When L10 VRh(1 1 0) surface (3.8 Å thick) is calculated with vdW-DF (remark: doubtful: it includes the strain energy of another functional's geometry), the surface energy is 2.38 J/m2.

When monoclinic Bi1 In3 Se6(0 1 0) surface (space group P2_1/m) (8.3 Å thick) is calculated with DFT-HSE06, the computed smallest direct gap is 2.449 eV.

We ran DFT-r2SCAN on monoclinic ordered MoP1.5As0.5(0 1 0) surface (space group Cm) (9.4 Å thick) and found that its density of states within about 0.2 eV of the Fermi level is 0.648 states/eV per atom.

When tetragonal Pd2 Si2 Y1(1 0 0) surface (space group I4/mmm) (12.3 Å thick) is calculated with DFT-HSE06, the computed band gap is 0.00 eV. In the lab, bulk Pd2 Si2 Y1 (I4/mmm) shows a band gap of 0 eV (a metal, no gap).

We ran r2SCAN+D3(BJ) on tetragonal Ca1 N1 O2 Ta1(1 0 0) surface (space group I4/mcm) (10.9 Å thick) and found that its ionization energy is 5.18 eV.

We ran DFT-HSE06 on monoclinic As2 P1 Pd8(1 0 0) surface (space group C2/m) (20.2 Å thick) and found that its computed band gap is 0.00 eV.

We ran mBEEF on a Cl_O center (site 2 of 6) in orthorhombic La3 O12 Sr1 Ti4 (space group Pmm2) (1 out of 24) (remark: doubtful: it includes the strain energy of another functional's geometry) and found that its substitution energy is 5.30 eV.

When monoclinic Ag2 In5 Sn1(0 1 0) surface (space group Cm) (6.4 Å thick) is calculated with HSEsol (remark: doubtful), the density of states within about 0.2 eV of the Fermi level is 0.269 states/eV per atom.